Simulation summary

Nb1 Si8 Ti3 [Pmm2, no. 25], [100] axis strained by +2%, remaining dimensions unchanged
functional: PBEsol
mean distance to the closest neighbouring atom: 2.514 Å
shortest Si–neighbor distance in the first coordination shell: 2.404 Å
distance from Si to its farthest first-shell neighbor: 3.089 Å

MgGeN2 [R-3m], on the lattice of MgSnN2
functional: PBEsol
lowest optical-branch frequency at the BZ center (negative for an imaginary mode): 138.9 1/cm

Br1 P1 Sb1 Tl1 [R3m, no. 160], +1.6% (0001) biaxial strain, out-of-plane dimension fixed
functional: PBEsol
computed E_gap: 0.00 eV

In3GaSe2S2 [P3m1]
functional: PET-MAD-S 1.6+D3(BJ) (machine-learned potential)
bulk modulus B: 31 GPa

Te (tellurium) [Pm-3m, no. 221]
functional: PBE+D3(BJ)
volume: 31.4 Å³/atom
measured: Te (P3221): volume = 33.77 Å³/atom (diffraction)

anatase-type stannic oxide, uniaxially strained by -1% along [110]
functional: rigid-ion Morse (force field)
strain-induced change in total energy: 0.785 meV per atom
stress along the uniaxial loading direction (positive for tension): -1.890 GPa

Na3TaS4 (sodium tetrathiotantalate) [I-43m, no. 217]
functional: PET-OMat-S (machine-learned potential)
lowest optical-branch frequency at the BZ center (negative for an imaginary mode): 47.96 1/cm

Cr1 Mo1 N3 W1 [P3m1, no. 156]
functional: r2SCAN+rVV10
DOS within ~0.2 eV of EF: 0.700 states/eV per atom

Sb [P63/mmc]
functional: SevenNet-l3i5 (machine-learned potential)
volume: 27.4 Å³/atom
measured: volume = 25.11 Å³/atom (diffraction)

cubic diamond (carbon), (001) plane strained biaxially by +2.4%
functional: PBEsol0
computed Eg^dir: 7.048 eV
measured: unstrained C (diamond, Fd-3m): smallest direct gap = 7.3 eV

Fe3 Ge1 Zr2 [P6_3/mmc, no. 194], FM
functional: PBEsol
remark: doubtful: it includes the strain energy of another functional's geometry
ΔEf: -0.52 eV atom⁻¹

Ba2 O6 Sn1 Ti1 [Fm-3m, no. 225], (001) plane strained biaxially by -2%
functional: rigid-ion Morse (force field)
lowest optical-branch frequency at the BZ center (negative for an imaginary mode): 125.5 1/cm

ordered AlP0.25As0.75 [P-43m, no. 215], uniaxially strained by +2% along [001]
functional: PET-OMat-S (machine-learned potential)
volume: 23.0 Å³/atom

HfSc3N4 [Pm-3m]
functional: PBEsol
remark: without LO-TO splitting
highest-frequency Γ mode without LO–TO splitting: 538 1/cm

TiSiO4 (titanium orthosilicate) [C2, no. 5]
functional: PBE
ΔEf: -2.92 eV atom⁻¹

ordered CaS0.5Se0.5 [P-6m2, no. 187]
functional: r2SCAN
volume: 30.2 Å³/atom

ordered In0.5Ga1.5O3 [Cm, no. 8]
functional: SevenNet-l3i5 (machine-learned potential)
volume: 12.3 Å³/atom

ordered AlP0.4As0.6 [R3m, no. 160], (0001) plane strained biaxially by +1%
functional: PBE+D3(BJ)
volume: 22.1 Å³/atom

Sn1 Te4 V1 [P3m1, no. 156], FM
functional: optB88-vdW
remark: doubtful: it includes the strain energy of another functional's geometry
ΔEf: -0.13 eV atom⁻¹

SiGa [Pm-3m]
functional: PBE
mean Fermi speed: 14.64 10⁵ m/s

Ge2CO6 [C2], +1.6% biaxial strain in the (001) plane
functional: SevenNet-l3i5+D3(BJ) (machine-learned potential)
strain-induced change in total energy: 1.969 meV per atom
mean in-plane normal stress in the tension-positive convention: 1.716 GPa

Bi1 Ga1 Ge2 Te5 [P3m1, no. 156]
functional: PBEsol
computed E_gap: 0.00 eV

K2TiO3 (potassium metatitanate) [Immm, no. 71]
functional: PBE
computed Eg^dir: 1.510 eV

NiCuZn2 [Pmmm], +2.4% biaxial strain in the (010) plane
functional: r2SCAN
remark: without LO-TO splitting
highest-frequency Γ mode without LO–TO splitting: 244 1/cm